SevenNet-l3i5 (machine-learned potential) predicts that MgSi (P1̄) has a volume of 19 Å³/atom.
MACE-MPA-0 (machine-learned potential) gives hcp Co a volume of 11 Å³/atom. Experimentally, it has a volume of 11.07 Å³/atom (diffraction).